Simulation summary

[rSCAN] SrLaCuO₄ (Cmcm) (remark: doubtful: it includes the strain energy of another functional's geometry): configurational energy (I4mm ordering taken as zero) = 2.359 meV atom⁻¹
[DFT-PBE] BAlP₂ (P3m1): ρ = 2.568 g/cc, average distance from each atom to its closest neighbor = 2.093 Å, lattice constant a = 3.519 Å, c = 6.015 Å, average nearest-neighbor distance at the 4-coordinate B site = 2.090 Å
[SevenNet-0+D3(BJ) (machine-learned potential)] MgSnN₂ (R3m) (remark: without LO-TO splitting): highest Γ-point phonon frequency = 649 cm-1
[DFT-r2SCAN] CoPb (Pm-3m): N(E) within ~0.2 eV of EF = 0.515 states/eV per atom, average band velocity magnitude at EF = 6.030 10⁵ m/s, spin polarisation of the electronic states near the Fermi level = -6.48 %, maximum spin magnetic moment on a single atom = 1.337 Bohr magnetons
[DFT-PBEsol] PtPdNi₂Ge₄ (Pm), -3.6% uniaxial strain along [010], other dimensions held: average distance from each atom to its closest neighbor = 2.388 Å, minimum first-shell coordination distance d_min of Pt = 2.391 Å, largest Pt–ligand distance in the first coordination shell = 2.898 Å
[DFT-r2SCAN] ZrO₂ (P4₂/nmc): mean atomic volume = 11.3 Å3/atom; vs measured: volume 11.16 Å³/atom (diffraction)
[DFT-r2SCAN] LaBiAl₂O₆ (I4̄2m), +1.5% uniaxial strain along [100]: c = 7.573 Å, ρ = 7.594 g/cc, average distance from each atom to its closest neighbor = 2.020 Å, minimum first-shell coordination distance d_min of La = 2.513 Å, largest La–ligand distance in the first coordination shell = 2.864 Å, mean transverse strain ε_trans = -0.338 %
[DFT-PBE] B2 BeCo: N(E) within ~0.2 eV of EF = 0.934 states/eV per atom, average band velocity magnitude at EF = 3.513 10⁵ m/s, spin polarisation of the electronic states near the Fermi level = -56.76 %, maximum spin magnetic moment on a single atom = 0.420 Bohr magnetons
[PET-OMat-S (machine-learned potential)] TaNbVSi6 (P2): bulk modulus B0 = 176 GPa
[EAM (force field)] Fe₅Co₄Pt (P4/mmm) (remark: doubtful: it relaxed to a cell whose proportions differ from the given one's by over 8%): mean atomic volume = 11.5 Å3/atom
[MS2] BaF2 (Fm-3m), on the lattice of SrF2: computed bandgap = 7.72 eV; vs measured: unstrained BaF2 (fluorite, Fm-3m): band gap 10.59 eV (low temperature)
[DFT-PBE] TlI (Fm-3m), +1% biaxial strain in the (001) plane, other dimensions held (remark: without LO-TO splitting): highest Γ-point phonon frequency = 41 cm-1; vs measured: unstrained TlI (CsCl type, Pm-3m): zone-centre TO phonon 52 cm⁻¹
[DFT-r2SCAN] SrPd₂Ge₂ (I4/mmm): computed bandgap = 0.00 eV; vs measured: band gap 0 eV (ThCr2Si2 type, a metal, no gap)
[DFT-PBEsol] Cd₃MgS₃Se (R3m): εs = 9.2
[DFT (LDA)] In₃AlAs₄ (Pmmm): mean atomic volume = 21.6 Å3/atom
[AM05] Hf₂WC₃ (I4/mmm) (remark: doubtful: it includes the strain energy of another functional's geometry): E_f = -0.59 eV atom⁻¹